First-principles data

ZrNbCGe (space group P-3m1) was studied in HSE, where its volume equals 15.2 Å³/atom.
ScGeSb (space group P4/nmm) was studied in r²SCAN, where its density equals 6.179 g/cm³, its mean distance to the nearest neighbour equals 2.865 Å, its lattice constant a equals 3.800 Å, its lattice constant c equals 8.910 Å and its mean distance from the Sc site to its 9 nearest neighbours equals 2.978 Å.
PtN2 (space group Pa-3) (+0.8% biaxial strain in the (001) plane) was studied in GGA-PBEsol (remark: without LO-TO splitting), where its highest zone-center phonon frequency equals 901 cm-1. In the lab, unstrained PtN2 (Pa-3) shows a highest zone-centre phonon of 891 cm⁻¹ (Raman).
Within GGA-PBEsol, Mg8NiRh3 (space group C2/m) is found to have a density of states within about 0.4 eV of the Fermi level of 0.345 states/eV per atom, a shear modulus (Hill average) of 43.35 GPa, a Young's modulus (Hill average) of 106.6 GPa, a highest zone-centre vibration of the computed cell of 322.4 cm⁻¹, an energy of mixing from Mg2Rh and Mg2Ni in the I4/mmm structure of -3.240 meV/atom and a Poisson's ratio (Hill average) of 0.230.
MgSe (space group R3m) was studied in r²SCAN, where its lattice constant a equals 4.210 Å, its lattice constant c equals 30.71 Å, its density equals 3.275 g/cm³ and its mean distance to the nearest neighbour equals 2.571 Å. Experimentally, MgSe (cubic) has a density of 4.2 g/cm³.
Within PBEsol+D3(BJ), Al4PN2Sb (space group P-4m2) is found to have a formation energy of -0.57 eV/atom.
Within r²SCAN, Fr2BaSrF6 (space group Fm-3m) (-2% biaxial strain in the (111) plane) (remark: doubtful: the cell may not be fully relaxed) is found to have a volume of 23.6 Å³/atom.
Within HSE, CsRbCd2Bi2 (space group P4mm) (remark: without LO-TO splitting) is found to have a highest zone-center phonon frequency of 126 cm-1.
Within HSE06+D3(BJ), NbSnS2Se2 (space group P-3m1) is found to have a volume of 20.9 Å³/atom.
TaPd2 (space group I4/mmm) was studied in N12 (remark: without LO-TO splitting), where its highest zone-center phonon frequency equals 209 cm-1.
InGaN2 (space group Cm) was studied in GGA-PBEsol, where its lowest optical phonon at the zone centre (negative if imaginary) equals 88.72 cm⁻¹.
MgPt2Ni (space group C2/m) was studied in HSE (remark: doubtful), where its volume equals 14.4 Å³/atom.
Within r²SCAN, TiCoNiZn (space group F222) is found to have a volume of 12.0 Å³/atom.
Within r2SCAN50, CdHg3ZnS5 (space group R3m) (at 1 GPa) is found to have a calculated smallest direct gap of 3.372 eV.
Within HSE, Al5AsSb4 (space group Imm2) (at 0.5 GPa) is found to have a calculated smallest direct gap of 1.568 eV.
Within GGA-PBEsol, Ca10CuAg (space group I4/mmm) (-2.4% biaxial strain in the (110) plane) (remark: without LO-TO splitting) is found to have a highest zone-center phonon frequency of 193 cm-1.